Crystal	Space group	System	Functional	Remark	Result	lab value
rhombohedral ordered In0.5Al1.5O3	R-3, #148	-	DFT-PBE	-	calculated E_gap 3.85 eV	-
Cd3ZnSe4	P-43m	-	DFT-PBEsol	-	lattice parameter a 5.961 Å; mass per unit volume 5.632 g/cc; avg. NN distance rNN 2.521 Å	-
orthorhombic Fe1 Hf2 Li1 O6	Amm2, #38	-	CHGNet 0.3.0 (machine-learned potential)	not the ground state	lowest optical phonon frequency at Γ (imaginary shown as negative) -201.3 cm⁻¹	-
tetragonal In1 Mn1 Ni2	P42/mmc, #131	-	DFT-PBEsol	doubtful: it includes the strain energy of another functional's geometry	ΔEf 0.01 eV atom⁻¹	In1 Mn1 Ni2 (Fm-3m): formation enthalpy = -97.99 kJ/mol, or -0.2539 eV/atom (298 K, direct reaction calorimetry)
tetragonal ordered SrZr0.5Ti0.5O3	P4/mcc, #124	-	HSE03	doubtful: it includes the strain energy of another functional's geometry	total-energy difference E − E(ordered I4/m) 14.41 meV per atom	-
trigonal ordered Sc0.5Ga0.5N	P3m1, #156	+1% (11-20) biaxial strain	PET-OMAD-S (machine-learned potential)	-	volume 12.9 Å3/atom	-
monoclinic Si6 Sn5	C2/c, #15	pressurized to 6 GPa	DFT-PBEsol	-	lattice parameter a 8.839 Å; unit-cell edge length b 8.495 Å; unit-cell edge length c 11.69 Å; mass per unit volume 5.829 g/cc; avg. NN distance rNN 2.539 Å; shortest bond length from Sn to its first coordination sphere 2.683 Å	-
Sc	Im-3m	-	DFT-PBE	-	density of states N(E) averaged over approximately EF ± 0.2 eV 2.589 states/eV per atom; average Fermi velocity 2.241 10⁵ m/s; ΔE vs. HCP 104.8 meV per atom	-
CoFeB	Ima2	-	MACE-MPA-0 (machine-learned potential)	-	volume 8.8 Å3/atom	-
monoclinic ordered In0.375Ga0.625Te0.125Se0.875	Cm, #8	+2.4% (100) biaxial strain	PBE+D3(BJ)	-	energy difference ΔE with respect to the unstrained lattice 7.797 meV per atom; ⟨σ∥⟩ (tension positive) 1.925 GPa	-
hexagonal Ge3 La2 Lu2	P-6m2, #187	pressurized to 1.5 GPa	DFT-PBE	-	density of states N(E) averaged over approximately EF ± 0.2 eV 1.152 states/eV per atom	-
rhombohedral ordered CdS0.25Se0.25Te0.5	R3m, #160	+1.5% (0001) biaxial strain	DFT-PBE	-	out-of-plane strain normal to (0001) -1.172 %	-
Pt3SSe5	P3m1	+1% biaxial strain in the (0001) plane	rVV10	-	density of states N(E) averaged over approximately EF ± 0.2 eV 0.216 states/eV per atom	-
rhombohedral C1 Ge1 Si1 Sn1	R3m, #160	-	DFT-r2SCAN	-	density of states N(E) averaged over approximately EF ± 0.2 eV 0.318 states/eV per atom; average Fermi velocity 8.879 10⁵ m/s	-
orthorhombic C2 O6 Sn1	C222, #21	-	TPSS	-	calculated E_gap 2.55 eV	-
rhombohedral S2 Se5 Zn7	R3m, #160	[0001] axis strained uniaxially by +1.5%	DFT-PBE	-	energy difference ΔE with respect to the unstrained lattice 1.333 meV per atom; σ_uniaxial (tensile > 0) 1.448 GPa	-
rhombohedral ordered HgSe0.4Te0.6	R3m, #160	+2% (001) biaxial strain	SevenNet-l3i5 (machine-learned potential)	without LO-TO splitting	top zone-centre optical mode 147 cm⁻¹	-
orthorhombic Ge1 Pd1 Pt1 Si1	Pmn21, #31	with the lattice vectors of PdNiGeSi	DFT-PBE	-	density of states N(E) averaged over approximately EF ± 0.2 eV 0.234 states/eV per atom	-
Zn2SSe	P3m1	+2% biaxial strain in the (0001) plane	HSE06@PBE	-	calculated Eg (direct) 2.519 eV	-
LuTlSSe	R3m	-	PW91	-	hole conductivity effective mass (directional harmonic mean) 0.291 m_e	-
orthorhombic Mo3 S8 Sn1	Pmm2, #25	+1.2% (010) biaxial strain	PBE+D3(BJ)	-	lattice parameter a 3.264 Å; unit-cell edge length b 11.83 Å; unit-cell edge length c 5.864 Å; mass per unit volume 4.864 g/cc; avg. NN distance rNN 2.432 Å; shortest bond length from Mo to its first coordination sphere 2.408 Å	-
cubic ordered Ba0.5Sr0.5Ti0.5Zr0.5O3	F-43m, #216	-2.4% (001) biaxial strain	DFT-PBEsol	-	mass per unit volume 5.971 g/cc; avg. NN distance rNN 2.118 Å; shortest bond length from Sr to its first coordination sphere 2.792 Å; longest Sr–X distance (X = first-shell neighbor) 2.848 Å; out-of-plane strain normal to (001) 1.485 %	-
monoclinic Al4 Lu1 Na1	Pm, #6	-	DFT-PBEsol	-	volume 20.0 Å3/atom	-
RhNiCuAl3	P4mm	-	DFT-r2SCAN	-	density of states N(E) averaged over approximately EF ± 0.2 eV 0.289 states/eV per atom	-